monoclinic ZrSc₄O (space group C2/c) (uniaxial [100] strain of +1.5%) was studied in vdW-DF2, where its density of states within about 0.4 eV of the Fermi energy equals 1.216 states/eV per atom. orthorhombic GaSc₂Sb (space group Cmcm) (uniaxial [001] strain of -3.6%) was studied in CHGNet 0.3.0 (machine-learned potential), where its E(ε) − E(0) equals 2.136 meV atom⁻¹ and its uniaxial stress (tension positive) equals -0.826 GPa. monoclinic HgPbTe₂ (space group C2/m) (C2/m-ordered) was studied in PBEsol, where its formation energy from the elements equals -0.18 eV per atom. Within PBEsol, orthorhombic ZnSiAs₂ (space group Pna2₁) is found to have a V/N of 21.4 A^3/atom. Within SCAN, trigonal InAl₅P₂As₄ (space group P3m1) is found to have a V/N of 22.8 A^3/atom. triclinic C₁₆H₁₀ZnN₄O₂ (space group P1̄) was studied in LAK, where its directionally averaged hole effective mass (harmonic mean) equals 2.361 m_e. Within AM05, monoclinic Cu₆Sc₂Ge (space group C2/m) is found to have a density of states within about 0.2 eV of the Fermi energy of 0.529 states/eV per atom. Within LDA, rhombohedral TaBi₂NaO₆ (space group R3) (ordered R3 structure with 100% unlike-atom pairs) is found to have a calculated energy gap of 3.20 eV. monoclinic Co₆IrCu₂Ru₆ (space group Cm) (+1.6% [001] uniaxial strain, lateral dimensions fixed) was studied in r²SCAN (remark: not the ground state), where its ⟨d_NN⟩ equals 2.593 Å, its distance from cobalt to the closest atom in its first coordination shell equals 2.570 Å and its d_max from Co to its first coordination shell equals 2.659 Å. tetragonal Al₃Co₄W (space group I4/mmm) was studied in PBEsol, where its magnetic moment equals 0.36 Bohr magnetons per atom. B2 GaCo (uniaxial [001] strain of +2.4%) was studied in PBEsol+DMFT, where its maximum dynamically screened moment of a d shell in the paramagnetic state equals 0.222 μ_B, its instantaneous d-shell moment (maximum over sites) equals 1.373 μ_B and its m*/m_band equals 1.532. orthorhombic Ag₂BaSiO₃Se (space group Cmm2) was studied in r²SCAN, where its calculated energy gap equals 0.69 eV. orthorhombic Cd₇Gd₃ (space group Cmmm) was studied in HSE06, where its magnetic moment equals 2.24 Bohr magnetons per atom. zincblende MgTe (uniaxial [111] strain of -1.5%) was studied in HSE06+BSE, where its power reflection coefficient at 589 nm equals 21.84 % and its 589 nm refractive index equals 2.755. tetragonal SeO₂ (space group P4₂/mnm) was studied in r2SCAN+D3(BJ), where its V/N equals 11.7 A^3/atom. When SeO2 (P42/mbc) is measured, the volume is 14.75 Å³/atom (286 K, diffraction). orthorhombic Au₂Cs₄AsP (space group Amm2) (uniaxial [100] strain of -0.8%) was studied in GLLB-SC, where its directionally averaged hole effective mass (harmonic mean) equals 1.192 m_e.